First-principles data

[MACE-MPA-0 (machine-learned potential)] Mo2Hf2CN (Cmmm, No. 65), +3% (010) biaxial strain: cell volume per atom = 14.6 Å3/atom
[DFT (r2SCAN)] Al2Co3GeO8 (Imm2, No. 44), -2.25% [100] uniaxial strain (remark: doubtful): cell volume per atom = 9.7 Å3/atom
[CHGNet 0.3.0 (machine-learned potential)] 4H-Ge: cell volume per atom = 23.9 Å3/atom [experiment: Ge (Fd-3m): volume 22.63 Å³/atom (diffraction)]
[DFT (PBEsol)] Al2NiAg (Pmm2, No. 25), under 16 GPa pressure: cell volume per atom = 12.8 Å3/atom
[GFN1-xTB (tight binding)] Si2GeSn (Pmm2, No. 25): cell volume per atom = 24.7 Å3/atom
[DFT (PBEsol)] Ga2O3 (P3121, No. 152): cell volume per atom = 13.3 Å3/atom [experiment: Ga2O3 (C2/m): volume 10.44 Å³/atom (273 K, diffraction)]
[PET-MAD-S 1.6 (machine-learned potential)] LaPt2GeSn (Pmm2): cell volume per atom = 21.1 Å3/atom
[DFT (PBEsol)] K2Cs (P63/mmc, No. 194): cell volume per atom = 70.5 Å3/atom
[DFT (PBEsol)] NaTl-type AlLi, +1% (111) biaxial strain: cell volume per atom = 16.1 Å3/atom
[DFT (PBEsol)] β-Pt2Si, +1.5% [1-100] uniaxial strain: cell volume per atom = 14.4 Å3/atom [experiment: unstrained Pt2Si (I4/mmm): volume 15.49 Å³/atom (diffraction)]
[MACE-MPA-0 (machine-learned potential)] In4PAs3 (Pc): cell volume per atom = 28.8 Å3/atom
[PET-MAD-S 1.6 (machine-learned potential)] W2Ti (P-3m1, No. 164): cell volume per atom = 16.0 Å3/atom